crystal	space group	system	method	remark	computed energy gap [eV]	experiment
Cd2Sn2P3Sb	C2	-	AM05	doubtful: the gap is so narrow that the bands may be crossed or inverted	0.1	-
nickelous oxide	R-3m	-0.75% uniaxial strain along [11-20]	DD-PBE0	-	1.6	unstrained NiO (R-3m): band gap = 4.0 eV (powder, O K-edge x-ray emission and absorption)
ZrNb3O6	R-3	-	MS1	-	1.2	-
Rb2BiSbO4	C2	-	HSE06	-	3.0	-
stannite-type CuMn2InSe4	I-42m	-2.25% biaxial strain in the (001) plane	HSE06	-	1.9	-
Ti6PdCd	Pm-3	-	r²SCAN	-	0.0	-
TiSi2C3	P6_3mc	+3% uniaxial strain along [0001], other dimensions held	PBEsol	-	1.0	-
Fr2LaInI6	Fm-3m	-	LDA (VWN)	-	2.2	-